Calculated properties

## Na2MgFeF7 weberite
PBE+U results
largest spin moment on one atom: 4.440 μB

## Bi2RuFeO6 (space group R3), -2% biaxial strain in the (11-20) plane
PBEsol results
largest spin moment on one atom: 3.568 μB
energy relative to the unstrained cell: 3.528 meV/atom
mean in-plane stress, positive in tension: -2.215 GPa

## Cs2LiFeF6 (space group P-3m1)
r2SCAN results
largest spin moment on one atom: 4.238 μB

## NiWO4 (space group P2/c), +3% uniaxial strain along [100]
BLYP results
remark: not the ground state
largest spin moment on one atom: 1.565 μB
observed: NiWO4 (P2/c): ordered moment = 2.25 μB (for Ni, by neutron diffraction, on a single crystal)

## Co2AlO4 (space group Imma)
PBE+U results
largest spin moment on one atom: 2.680 μB

## Li2Mn3NbO8 (space group C2/m)
rSCAN results
largest spin moment on one atom: 3.691 μB

## HfNbTi2O8 (space group P422), -2.4% biaxial strain in the (100) plane
PBEsol results
largest spin moment on one atom: 0.528 μB

## monoclinic MnSb2S4, +0.75% biaxial strain in the (001) plane
HSEsol results
largest spin moment on one atom: 4.466 μB

## Tl2MnF6 (space group P4_2/mnm)
PBE+U results
largest spin moment on one atom: 4.470 μB

## β-CrPO4 (space group Cmcm)
PBE+U results
largest spin moment on one atom: 2.930 μB
observed: ordered moment = 2.55 μB (for Cr, give or take 0.1, at 5 K, by neutron diffraction, on a powder)

## Y4Co3Ga16 (space group P4/mmm)
PBE results
largest spin moment on one atom: 0.000 μB

## Cs2Cu2Cl3Br3 (space group Cm), -0.8% uniaxial strain along [010]
LDA results
largest spin moment on one atom: 0.000 μB